Compound	Symmetry	Case	measured	Theory	Remark	Result
rock-salt TiN	-	(110) slab, 7.5 Å film	TiN (Fm-3m): work function 4.6 eV	PBEsol	-	work function Φ 3.14 eV
trigonal Al3As2Sb	#156	-	-	MACE-MPA-0 (machine-learned potential)	-	bulk elastic modulus 69 GPa
β-GaSe	P63/mmc	sheet, 4 layers	bulk GaSe (P63/mmc): smallest direct gap 1.97 eV (powder, diffuse reflectance)	HSE06	-	calculated min. direct gap 1.990 eV
orthorhombic Ti	#65	Hf on a lattice site (14-fold site), under +3% of biaxial strain in the (10-10) plane, 2.78% Hf	-	PBE	-	lattice parameter a 4.717 Å; b-axis length 7.810 Å; c lattice constant 2.916 Å; average bond length at the dopant site (14 nearest neighbors) 3.049 Å; ΔV_atom/V_atom 0.417 %
Y6Cd2AlGaS14	P3	-	-	PET-MAD-S 1.6 (machine-learned potential)	-	transverse acoustic velocity vT in polycrystalline form 2.841 km s⁻¹; Debye temperature ΘD from the average sound velocity 338.6 K
PtSeTe	P-3m1	-	-	PET-OMAD-S (machine-learned potential)	-	volume 21.9 Å3/atom
orthorhombic ordered Ge0.375Si0.625	#38	-	-	PET-OMat-S (machine-learned potential)	-	arithmetic mean of the Voigt and Reuss shear moduli 54.38 GPa; Young's modulus (Voigt–Reuss–Hill average) 131.0 GPa; Poisson's ratio νH in the Hill approximation 0.204; empirically predicted hardness HV 8.211 GPa; longitudinal wave velocity of the polycrystalline aggregate 6.508 km s⁻¹; transverse acoustic velocity vT in polycrystalline form 3.967 km s⁻¹
tetragonal HfNbC2	#123	substitutional Ta on the Hf site, 1 in 8	-	r2SCAN	-	mean density of states in a window of roughly ±0.4 eV centred on EF 0.279 states/eV per atom
ordered Sb2Se2.5S0.5	-	free-standing 2D crystal	-	HSE03	-	calculated energy gap 1.44 eV
rhombohedral InF3	#167	neutral O interstitial, 32-atom cell, In-rich	-	MACE-MPA-0 (machine-learned potential)	-	defect formation enthalpy ΔHf 2.02 eV
tetragonal Zr2TiN3	#139	neutral Zr vacancy, 30-atom cell, from the pure elements	-	PBEsol	doubtful: it includes the strain energy of another functional's geometry	defect formation enthalpy ΔHf 3.59 eV
Al2O3	R-3	-	-	LDA	-	lattice parameter a 4.783 Å; c lattice constant 13.31 Å
orthorhombic Ni3AgZn4	#65	-	-	PBEsol	-	E_f -0.20 eV atom⁻¹
monoclinic HfZrS2Se2	#10	-	-	PBE+D3(BJ)	-	volume 23.1 Å3/atom
cubic ordered Sn0.375Si0.625	#215	-	-	r2SCAN	-	bulk elastic modulus 70 GPa
rock-salt AgCl	Fm-3m	(001) surface, 16.3 Å film	AgCl (Fm-3m): ionisation energy 7.55 eV (UPS)	LDA	-	ionization energy 5.77 eV
orthorhombic Ru2Ni3Si10	#71	-	-	PBEsol	-	mean density of states in a window of roughly ±0.4 eV centred on EF 0.297 states/eV per atom
orthorhombic TiNiGe	#62	(100) slab, 6.1 Å film	-	LDA	-	mean nearest-neighbor separation 2.323 Å; vertical distance between the film's topmost and bottommost nuclei 5.279 Å; minimum atomic pair distance r_min 2.237 Å
orthorhombic PdNiSi2	#31	(100) slab, 10.2 Å film	-	r2SCAN	-	surface energy 1.64 J/m2
orthorhombic ordered SnS1.5Se0.5	#44	substitutional P on the S site (site 3 of 3), 1 in 12	-	r2SCAN	-	lattice parameter a 7.490 Å; b-axis length 7.515 Å; c lattice constant 10.61 Å; average bond length at the dopant site (3 nearest neighbors) 2.585 Å; ΔV_atom/V_atom 1.285 %
Al2InGaSe4	-	free-standing 2D crystal	-	PBEsol	doubtful	conduction band minimum below the vacuum level 4.00 eV
monoclinic W3GeSi5	#8	substitutional Ga on the Si site (site 1 of 5), 1 in 15	-	PET-OMat-S (machine-learned potential)	-	substitutional energy 0.58 eV
trigonal ordered WS0.5Se1.5	#156	substitutional P on the Se site (site 2 of 3), 1 in 12	-	GFN1-xTB (tight binding)	doubtful: it relaxed to a cell whose proportions differ from the given one's by over 8%	calculated largest gap near EF 0.855 eV; calculated electronic gap between occupied and empty levels 0.000 eV
alpha-SnSe	-	free-standing 2D crystal, 1 layer	-	rev-vdW-DF2	-	mean nearest-neighbor separation 2.725 Å; out-of-plane distance between the outermost atoms 2.805 Å; lattice parameter a 4.264 Å; b-axis length 4.368 Å